Computed values

1. MgTi3O6 (R-3), (11-20) surface, 7.7 Å film: r2SCAN E_surf 1.4 J m-2
2. tetragonal AuPdZr2 (P4/mmm): HSE06 D(E) averaged from about 0.4 eV below to about 0.4 eV above EF 0.831 states/eV per atom
3. rhombohedral Ca3S4Sb2Te2 (R-3m), phosphorus-for-sulfur substitution (PS) (next to 3 Ca and 3 Sb), 1 in every 16 substituted: DD-r2SCANH calculated widest band gap in the vicinity of the Fermi level 1.245 eV, calculated energy gap between occupied and unoccupied states 0.340 eV, total magnetic moment per cell 1 Bohr magnetons, largest atomic spin magnetic moment 0.227 Bohr magnetons
4. Zr12PdIn3 (P4/mmm), Ti substituting for Zr (site 3 of 5), 8.33% Ti: r2SCAN+SOC D(E) averaged from about 0.4 eV below to about 0.4 eV above EF 1.010 states/eV per atom
5. SnZr2, (100) film, ~8 Å thick, outermost Sn replaced by Pb: SCAN+rVV10 D(E) averaged from about 0.2 eV below to about 0.2 eV above EF 1.222 states/eV per atom
6. orthorhombic TeO2 (tellurium dioxide) (Ima2), (010) surface, t_film = 13.1 Å: MS1 E_surf 0.3 J m-2
7. Ta2NbN3 (Amm2), neutral Ta-on-Nb antisite, 30-atom cell: vdW-DF D(E) averaged from about 0.4 eV below to about 0.4 eV above EF 0.092 states/eV per atom
8. trigonal GeSSe7Sn3 (P3m1), bromine-for-selenium substitution (BrSe) (site 6 of 7), 1 in every 21 substituted: rVV10 substitutional energy -0.8 eV
9. (001) orthorhombic CrMo4W4 surface (Fmmm), t_film = 13.2 Å: r2SCAN E_surf 3.2 J m-2
10. tetragonal AgAuRhZn3 (I4/mmm): rev-vdW-DF2 (remark: doubtful: it includes the strain energy of another functional's geometry) formation energy from the elements -0.2 eV atom⁻¹
11. zinc blende aluminum phosphide, palladium-for-aluminum substitution (PdAl), 1 in every 27 substituted: PBEsol (remark: doubtful) calculated widest band gap in the vicinity of the Fermi level 0.698 eV; vs experimental value: undoped AlP (F-43m): band gap 2.45 eV (300 K, indirect)
12. (10-10) trigonal AuCuNi2Sn4 surface (P-3m1), t_film = 10.5 Å: GAM D(E) averaged from about 0.2 eV below to about 0.2 eV above EF 0.536 states/eV per atom
13. Fe2Pt5Ni3 (P4/mmm): r2SCAN formation energy from the elements -0.2 eV atom⁻¹
14. (0001) D024 Pt3Zr surface, t_film = 20.8 Å: HSE06 (remark: doubtful: it includes the strain energy of another functional's geometry) E_surf 2.0 J m-2
15. orthorhombic AuGa2PdSr (Cmme), neutral palladium vacancy defect (VPd), 30 atoms per supercell: HSE06 D(E) averaged from about 0.4 eV below to about 0.4 eV above EF 0.391 states/eV per atom
16. TiO2-II (Pbcn), Ag substituting for Ti, 12.5% Ag: TASK calculated widest band gap in the vicinity of the Fermi level 2.019 eV, calculated energy gap between occupied and unoccupied states 0.047 eV; vs experimental value: TiO2 (Pbcn): band gap 3.18 eV (powder, nanostructure, valence-loss EELS and UV-VIS diffuse reflectance)
17. 16H polytype of cadmium iodide (P6_3mc), sheet, 3-layer stack: HSE06+D3 ionization potential (IP) 7.0 eV
18. Li6Ac2As3P (Cm): r2SCAN transverse elastic wave velocity in the polycrystal 2.770 km/s, Debye temperature from elastic constants 334.2 K
19. monoclinic NbRbS3 (Cm): vdW-DF3-opt2 calculated widest band gap in the vicinity of the Fermi level 0.980 eV, calculated energy gap between occupied and unoccupied states 0.980 eV
20. AlRh5, (101) film, parent-cubic {331} orientation, thickness of about 11 Å, with replacement of the outermost rhodium by iridium: HSEsol D(E) averaged from about 0.2 eV below to about 0.2 eV above EF 0.649 states/eV per atom
21. monoclinic ordered Zr0.5Ti0.5Se2 (P2/m), indium-for-titanium substitution (InTi), 1 in every 4 substituted: rVV10 D(E) averaged from about 0.4 eV below to about 0.4 eV above EF 0.280 states/eV per atom
22. tetragonal In3Sc12Sn (P4/mmm), magnesium-for-indium substitution (MgIn) (site 1 of 2), 1 in every 6 substituted: PBEsol D(E) averaged from about 0.4 eV below to about 0.4 eV above EF 1.464 states/eV per atom
23. monoclinic Co2Ge3O8 (C2/m): r2SCAN+rVV10 magnetization M 0.5 μ_B/atom
24. cubic CrRh3 (Pm-3m), platinum-for-rhodium substitution (PtRh), Pt doping level: 8.33%: r2SCAN D(E) averaged from about 0.4 eV below to about 0.4 eV above EF 1.008 states/eV per atom, spin polarization near the Fermi level 25.29 %, total magnetic moment per cell 7.437 Bohr magnetons, largest atomic spin magnetic moment 2.836 Bohr magnetons